DFT results

When mullite-type Bi$_2$Al$_4$O$_9$ is calculated with HSE06, of the electrons alone, at long wavelengths, the linear birefringence is 0.082 and the index of refraction is 1.943.
When Sc$_2$CoCuSn$_2$ (102) (space group #26) is calculated with r2SCAN+rVV10, the surface formation energy is 1.49 J m-2.
When AgAlSnSe$_4$ (space group #82) is calculated with HSE06 with spin-orbit coupling where it matters, at 300 K, the HSE06 electron DOS mass is 0.22 mₑ.
We ran AMSET without the carriers' screening of phonons (r2SCAN's bands fitted to HSE06's, with spin-orbit coupling) on chalcopyrite ZnSiAs2 (space group I-42d) and found that its AMSET electron drift mobility at T = 600 K is 192 cm²/(V s), its maximum n-type power factor at 600 K (AMSET) is 67.8 μW/(cm K²), its Seebeck coefficient calculated with AMSET at 600 K and an electron concentration of 10¹⁹ cm⁻³ is -387 uV/K, its peak dimensionless figure of merit for electron carriers at 600 K with an assumed phonon thermal conductivity κ$_{ph}$ is 1.65, its electron mobility μ$_e$ at 600 K along the second-highest-mobility axis (AMSET) is 194 cm²/(V s) and its intrinsic electron–polar-phonon scattering rate at 600 K is 22.9 per ps.
When Cd$_3$AsI$_2$Cl (space group #6) is calculated with HSE06 with spin-orbit coupling where it matters, averaged at 300 K, the direction-averaged hole mass from HSE06 is 0.47 mₑ.
When PdSiS$_3$ (space group #12) is calculated with DFT (r2SCAN), the formation enthalpy is -0.63 eV atom⁻¹.
When Cu$_2$CdGeSe$_3$S (space group #8) is calculated with r2SCAN+rVV10 with independent particles and HSE06's gap, at long wavelengths, the Δn(ω→0) in the IPA is 0.170 and the static refractive index in the independent-particle approximation is 2.98.
When ordered ZnTe$_{0.25}$Se$_{0.75}$ (space group #31) is calculated with r2SCAN+rVV10, the formation enthalpy is -0.74 eV atom⁻¹.
When SrFe(PO4)F2 (space group P21/c) is calculated with r2SCAN+U, the volume is 12.2 A^3/atom. Experimentally, it has a volume of 12.12 Å³/atom (diffraction).
When InZr$_2$S$_4$ (001) (space group #10) is calculated with r2SCAN+rVV10, the vacuum work function is 3.96 eV.
We ran hybrid DFT (HSE06) on Cu$_2$CdSiSe$_3$S (space group #8) and found that its formation enthalpy is -0.56 eV atom⁻¹.
We ran phonons at Γ and the response to a field (r2SCAN) on ordered Mg$_{0.2}$Zn$_{0.8}$Se (space group #156) and found that its DC dielectric constant specified in the AMSET settings is 8.8 and its effective POP energy is 32 meV.
When CdSiP2 (space group I-42d) is calculated with optB86b-vdW, the formation enthalpy is -0.20 eV atom⁻¹. When CdSiP2 (I-42d) is measured, the formation enthalpy is -108.8 kJ/mol.
When Ba2NbS4 (space group I4/mmm) is calculated with r2SCAN, from the Fermi surface, the average plasma frequency is 2.44 eV.
We ran DD-r2SCANH with spin-orbit coupling on Nb2O2(Se2O5)(SeO3)2 (space group Pc) and found that its theoretical band gap is 4.50 eV.
When ordered CdTe$_{0.8}$S$_{0.2}$ (space group #82) is calculated with DFT (r2SCAN), the formation enthalpy is -0.61 eV atom⁻¹.